Calculated properties

Within DFT-PBE, ZrNbSi2 [Pmmm] (at 10 GPa) is found to have a density of states within about 0.2 eV of the Fermi energy of 0.544 states/eV per atom.
Within rVV10, Cr3Si-type Ti3Hg is found to have an atomic volume of 17.8 A^3/atom. When it is measured, the volume is 17.44 Å³/atom (diffraction).
Within RPBE, rhombohedral Mo1 Nb1 O6 V2 [R3] (remark: doubtful) is found to have a computed Eg of 0.00 eV.
Within MEAM (force field), L10 CoNi (under an applied pressure of 10 GPa) is found to have an atomic volume of 10.5 A^3/atom.